First-principles data

monoclinic lead sesquioxide [P21/c] by vdW-DF-cx -> a-axis lattice constant 7.575 Å, b 5.685 Å, lattice constant c 7.823 Å, beta 112.96 deg
Li2TiGeO5 [P4/nmm] by B3LYP -> a-axis lattice constant 6.638 Å, lattice constant c 4.495 Å; vs experimental value: a = 6.611, c = 4.437 Å (X-ray powder diffraction)
Tl2TeI6 [P21/c] by DFT-HSE06 -> a-axis lattice constant 7.863 Å, b 8.605 Å, lattice constant c 13.610 Å, beta 124.52 deg; vs experimental value: a = 7.765, b = 8.174, c = 13.756 Å (X-ray powder diffraction, on the paper's own axes)
rhombohedral NaYbS2 [R-3m] by PBE+D3 -> a-axis lattice constant 3.904 Å, lattice constant c 19.405 Å; vs experimental value: a = 3.91, c = 20 Å (diffraction)
tetragonal sodium borohydride [P42/nmc] by RPBE -> a-axis lattice constant 4.509 Å, lattice constant c 6.027 Å; vs experimental value: a = 4.332, c = 5.869 Å (10 K, neutron powder diffraction)
orthorhombic K4Nb2S11 [Pca21] by r2SCAN+D3 -> a-axis lattice constant 13.090 Å, b 7.402 Å, lattice constant c 17.826 Å; vs experimental value: a = 13.107, b = 7.471, c = 17.966 Å (293 K, diffraction, on the paper's own axes)
gamma-copper(I) iodide [F-43m] by vdW-DF3-opt2 -> a-axis lattice constant 6.019 Å; vs experimental value: a = 6.043 Å (sphalerite, 298 K)
marcasite-type ruthenium diphosphide [Pnnm] by SCAN -> a-axis lattice constant 5.095 Å, b 5.882 Å, lattice constant c 2.886 Å; vs experimental value: a = 5.117, b = 5.891, c = 2.871 Å (diffraction, on the paper's own axes)